Simulation summary

Compound	Symmetry	System	Method	Result	lab value
RhPoBr	C2/m	atomically thin sheet, 1 layer	HSE06+D3	energy of cleavage 0.28 J/m²	-
Zr4CuSe4S4(001) surface	F-43m	15.6 Å film	r2SCAN+SOC	density of electronic states g(E) within roughly 0.2 eV on either side of the Fermi level 0.249 states/eV per atom	-
YFePdSi2(100) surface	I-4m2	9.9 Å film	HISS	magnetic moment 0.58 μB/atom	-
AuSn	-	(110) film, about 15 Å thick	PBEsol	lattice constant a 3.408 Å; unit-cell parameter b 4.987 Å; avg. NN distance r_NN 2.949 Å; vertical distance between the top and bottom atoms 12.39 Å	-
CdHg3Se4	I-42m	Ga substituting for Cd, 1 in 4	N12	theoretical E_LUMO − E_HOMO 0.000 eV	-
zircon-type scandium vanadate	I41/amd	-	r2SCANh	theoretical widest band gap in the vicinity of the Fermi level 3.929 eV; theoretical E_LUMO − E_HOMO 3.929 eV	optical gap 3.49 eV (77 K, lowest band of the luminescence excitation spectrum)
Al2PAs	Pmn21	(100) surface, 7.9 Å film	MS1	theoretical minimum vertical band gap 2.207 eV	-
Y2Rh2Zn	C2/c	-	vdW-DF3-opt2	density of electronic states g(E) within roughly 0.2 eV on either side of the Fermi level 0.533 states/eV per atom	-